KBC (P6_3/mmc)
functional: GGA-PBEsol
c44: 51.01 GPa
Hill-averaged Poisson ratio: 0.180
longitudinal wave velocity of the polycrystalline aggregate: 9.282 km s⁻¹
shear sound speed (polycrystalline): 5.798 km s⁻¹
Debye characteristic temperature from elastic data: 847.9 K

SnAlV3Nb3 (R3)
functional: optB86b-vdW
D(E) averaged from about 0.2 eV below to about 0.2 eV above E_F: 1.464 states/eV per atom

HfZr5Ga3O3 (Cm)
functional: r²SCAN
D(E) averaged from about 0.4 eV below to about 0.4 eV above E_F: 0.645 states/eV per atom
highest zone-center phonon frequency of the computed cell: 448.2 cm-1
E_mix (ref. Hf2GaO and Zr2GaO, both R3m): -2.349 meV atom⁻¹

rock-salt indium mononitride, +1% uniaxial strain along [111]
functional: GGA-PBEsol
atomic volume: 12.6 Å³ per atom
expt.: unstrained InN (P63mc): volume = 15.39 Å³/atom (diffraction)